Calculated properties

With SevenNet-l3i5 (machine-learned potential), we obtain for Pt4SeS3 in Pm-3m a Hill-averaged shear modulus GH of 23.87 GPa, an aggregate Young's modulus Y (VRH) of 67.66 GPa, a highest phonon frequency at q = 0 for the cell used in the calculation of 123.3 cm-1, a νH of 0.417, a polycrystalline longitudinal sound velocity of 3.809 km s⁻¹ and a polycrystalline transverse sound velocity of 1.435 km s⁻¹. With PET-OMat-S (machine-learned potential), we obtain for TiMo₂Si₂Ge₄ in C2 a Hill-averaged shear modulus GH of 108.7 GPa, an aggregate Young's modulus Y (VRH) of 264.5 GPa, a highest phonon frequency at q = 0 for the cell used in the calculation of 355.5 cm-1, a formation energy referenced to the C222 phases of TiMo₂Ge₆ and TiMo₂Si₆ of 25.44 meV/atom, a νH of 0.216 and a polycrystalline longitudinal sound velocity of 6.439 km s⁻¹. With PBEsol, we obtain for FeGe₃ in P-1 a Hill-averaged shear modulus GH of 52.05 GPa, an aggregate Young's modulus Y (VRH) of 135.2 GPa, a νH of 0.299, a polycrystalline longitudinal sound velocity of 4.945 km s⁻¹, a polycrystalline transverse sound velocity of 2.649 km s⁻¹ and a ΘD (elastic) of 354.6 K. With SOGGA, we obtain for wurtzite InP in P63mc a Hill-averaged shear modulus GH of 31.38 GPa, an aggregate Young's modulus Y (VRH) of 81.72 GPa, a stiffness matrix element C11 of 114.0 GPa, a stiffness matrix element C12 of 51.26 GPa, a stiffness matrix element C13 of 39.12 GPa and a stiffness matrix element C33 of 132.3 GPa. Experiment gives InP (F-43m) a shear modulus of 34.3 GPa (isotropic average of measured elastic constants) and a Young's modulus of 89 GPa. With SevenNet-0 (machine-learned potential), we obtain for Y₃NiZn₂Al₃ in P-62m a Hill-averaged shear modulus GH of 22.23 GPa, an aggregate Young's modulus Y (VRH) of 60.84 GPa, a stiffness matrix element C11 of 110.2 GPa, a stiffness matrix element C12 of 62.39 GPa, a stiffness matrix element C13 of 65.74 GPa and a stiffness matrix element C33 of 89.54 GPa. With PET-OMat-S (machine-learned potential), we obtain for Y2Rh2Zn in C2/c a Hill-averaged shear modulus GH of 32.01 GPa, an aggregate Young's modulus Y (VRH) of 86.23 GPa, a νH of 0.347, a polycrystalline longitudinal sound velocity of 4.308 km s⁻¹, a polycrystalline transverse sound velocity of 2.085 km s⁻¹ and a ΘD (elastic) of 255.9 K. With PET-MAD-S 1.6 (machine-learned potential), we obtain for Fr₂Na₃Br₅ in C2/m a Hill-averaged shear modulus GH of 7.89 GPa, an aggregate Young's modulus Y (VRH) of 20.23 GPa, a νH of 0.282, a polycrystalline longitudinal sound velocity of 2.489 km s⁻¹, a polycrystalline transverse sound velocity of 1.371 km s⁻¹ and a ΘD (elastic) of 137.5 K. With PET-OMAD-S (machine-learned potential), we obtain for Cu3AgGe2S6 in P1 a Hill-averaged shear modulus GH of 26.05 GPa, an aggregate Young's modulus Y (VRH) of 70.14 GPa, a highest phonon frequency at q = 0 for the cell used in the calculation of 394.5 cm-1, a formation energy referenced to the Cc phases of Cu₂GeS₃ and Ag₂GeS₃ of 7.795 meV/atom, a νH of 0.346 and a polycrystalline longitudinal sound velocity of 4.854 km s⁻¹. With SevenNet-0 (machine-learned potential), we obtain for Ba₃In₂O₄S₂ in I4/mmm a Hill-averaged shear modulus GH of 28.04 GPa, an aggregate Young's modulus Y (VRH) of 74.18 GPa, a stiffness matrix element C11 of 124.1 GPa, a stiffness matrix element C12 of 90.15 GPa, a stiffness matrix element C13 of 31.02 GPa and a stiffness matrix element C33 of 99.63 GPa. Calculations on Ag₅Al₂ in R-3m with MACE-MPA-0 (machine-learned potential) yield a Hill-averaged shear modulus GH of 25.26 GPa, an aggregate Young's modulus Y (VRH) of 68.35 GPa, a stiffness matrix element C11 of 110.0 GPa, a stiffness matrix element C12 of 63.79 GPa, a stiffness matrix element C13 of 52.63 GPa and a stiffness matrix element C33 of 141.2 GPa. Calculations on MnAlSi in I4mm with optPBE-vdW yield a Hill-averaged shear modulus GH of 129.3 GPa, an aggregate Young's modulus Y (VRH) of 306.9 GPa, a stiffness matrix element C11 of 298.4 GPa, a stiffness matrix element C12 of 93.17 GPa and a stiffness matrix element C13 of 105.3 GPa. Calculations on Mn4GaC2As in P-6m2 with PET-OMat-S (machine-learned potential) yield a Hill-averaged shear modulus GH of 61.35 GPa, an aggregate Young's modulus Y (VRH) of 165.6 GPa, a stiffness matrix element C11 of 289.0 GPa, a stiffness matrix element C12 of 146.2 GPa, a stiffness matrix element C13 of 139.8 GPa and a stiffness matrix element C33 of 232.3 GPa.